Crystal & Space group & Case & Method & Remark & Result & experiment \\
\hline
ZrSnS$_{4}$ & Pmc2$_{1}$, no. 26 & - & HSE06+D3 & - & computed smallest direct gap 1.721 eV & - \\
Pd$_{25}$Ge$_{9}$ & P-3, no. 147 & - & HSE06 & - & energy of formation -0.62 eV per atom & - \\
Fe2Si & P-62m & - & PET-OMat-S (machine-learned potential) & - & volume 11.6 Å³ per atom & - \\
La3Zn2 & I4/mmm & - & HSE06 & - & density of states within about 0.4 eV of the Fermi level 0.752 states/eV per atom & - \\
Cs$_{2}$AlH$_{4}$F & P4/mmm, no. 123 & - & LDA & - & elastic constant C44 25.03 GPa; Poisson's ratio (Hill average) 0.232; longitudinal speed of sound in a polycrystal 3.843 km/s; transverse speed of sound in a polycrystal 2.270 km/s; elastic Debye temperature 285.9 K & - \\
Ta6NbN7 & Pm & Ti substituting for Ta (site 2 of 3), 1 in 12 & r2SCAN & - & density of states within about 0.4 eV of the Fermi level 0.249 states/eV per atom & - \\
ZrCuAgSi$_{2}$ & F222, no. 22 & - & r2SCAN & - & volume 15.6 Å³ per atom & - \\
In$_{3}$N$_{2}$P & P1, no. 1 & S$_{\mathrm{N}}$ defect (site 2 of 4), site fraction 1/16 & HSE06 & - & computed gap between filled and empty levels 0.000 eV & - \\
Rb2O4ICl & C2/m & - & PBEsol & - & hole mass (harmonic mean over directions) 1.510 m_e; energy of mixing from RbO2Cl and RbO2I in the Cmcm structure 21.61 meV/atom & - \\
Ba5CaMg4 & P4/mmm & - & r2SCAN & - & density of states within about 0.2 eV of the Fermi level 1.036 states/eV per atom & - \\
lead(II) metasilicate (PbSiO$_{3}$) & Pm-3m, no. 221 & - & PBEsol & - & bulk modulus 220 GPa & PbSiO3 (P2/c): bulk modulus 52 GPa (synchrotron X-ray diffraction in a diamond anvil cell with helium) \\
MgCd$_{2}$Hf$_{3}$N$_{6}$ & P31m, no. 157 & - & RPA@r2SCAN & - & energy of formation -1.07 eV per atom & - \\
SrZr$_{2}$Pt$_{2}$ & I4/mmm, no. 139 & O$_{\mathrm{i}}^{0}$ defect, periodic cell with 25 atoms & r2SCAN+rVV10 & - & density of states within about 0.4 eV of the Fermi level 0.518 states/eV per atom & - \\
La$_{2}$Rh$_{4}$Ge$_{3}$Si & P-4m2, no. 115 & V$_{\mathrm{Ge}}^{0}$ defect (4-fold site), periodic cell with 40 atoms & vdW-DF3-opt2 & - & density of states within about 0.4 eV of the Fermi level 0.605 states/eV per atom & - \\
ordered SnS$_{1.2}$Se$_{0.8}$ & P3m1, no. 156 & V$_{\mathrm{S}}^{0}$ defect (site 2 of 6), 45-site supercell, all Δμ = 0 relative to the elemental phases & LDA & doubtful: it includes the strain energy of another functional's geometry & defect formation energy 1.58 eV & - \\
Rh2In2Sn & P4/mbm & - & HSE06 & - & density of states within about 0.4 eV of the Fermi level 0.325 states/eV per atom & - \\
Hf3ZrBi2P2 & P3m1 & Sb substituting for Bi (next to 6 Hf), 12.5% Sb & HSE06 & - & density of states within about 0.4 eV of the Fermi level 0.229 states/eV per atom & - \\
NbPtCu & P-6m2 & neutral Nb vacancy, 36-atom cell, from the pure elements & PBEsol & doubtful & defect formation energy 3.60 eV & - \\
LaYIrGa & Amm2, no. 38 & (010) slab, t$_{film}$ = 6.2 Å & HSE06 & - & computed band gap 0.00 eV & - \\
delta-AuSn & P63/mmc & Sc substituting for Au, 1 in 16 & r2SCAN & doubtful & substitution energy -0.49 eV & - \\
TaFe$_{2}$Pt & I-4m2, no. 119 & - & PBEsol & - & lowest optical phonon at the zone centre (negative if imaginary) 142.4 cm⁻¹ & - \\
LaZnGe & I-4m2 & - & PBEsol & - & computed band gap 0.00 eV & - \\
Rh$_{3}$Zn$_{2}$Sb & P-3m1, no. 164 & - & HSE06 & - & density of states within about 0.2 eV of the Fermi level 0.333 states/eV per atom & - \\
Ba$_{3}$Cu$_{2}$O$_{6}$ & I4/mmm, no. 139 & - & PBEsol & - & lattice constant a 3.917 Å; lattice constant c 21.18 Å; density 6.492 g/cm³; mean distance to the nearest neighbour 2.159 Å; shortest distance between two atoms 1.963 Å & - \\
InNbO$_{3}$ & - & V$_{\mathrm{In}}^{0}$ defect in a sheet, periodic cell with 30 atoms & HSE06 & - & electron affinity 4.42 eV & - \\
Ag$_{4}$SiGeS$_{6}$ & P2$_{1}$, no. 4 & - & r2SCAN & - & hole mass (harmonic mean over directions) 1.937 m_e & - \\
RhCoAl$_{2}$ & Fm-3m, no. 225 & (110) slab, t$_{film}$ = 8.2 Å & r2SCAN & - & work function 4.90 eV & - \\
In4N2PAs & P3m1 & Te substituting for P, 1 in 4 & HSE06 & - & substitution energy 0.60 eV & - \\
Ga$_{2}$PBi & I-42d, no. 122 & V$_{\mathrm{Bi}}^{0}$ defect, 32-site supercell, all Δμ = 0 relative to the elemental phases & WC & doubtful: it includes the strain energy of another functional's geometry & defect formation energy 2.22 eV & - \\
rock-salt YS & Fm-3m & (001) surface, 8.2 Å film & LDA & - & density of states within about 0.2 eV of the Fermi level 0.347 states/eV per atom & - \\
strontium monotelluride (SrTe) & P6$_{3}$/mmc, no. 194 & (11-20) slab, t$_{film}$ = 11.5 Å & vdW-DF2 & doubtful: it includes the strain energy of another functional's geometry & surface energy 0.65 J/m² & - \\
Sr$_{6}$Sb$_{3}$O$_{2}$ & I4/mmm, no. 139 & (101) slab, t$_{film}$ = 9.7 Å & MACE-MPA-0 (machine-learned potential) & - & surface energy 0.57 J/m² & - \\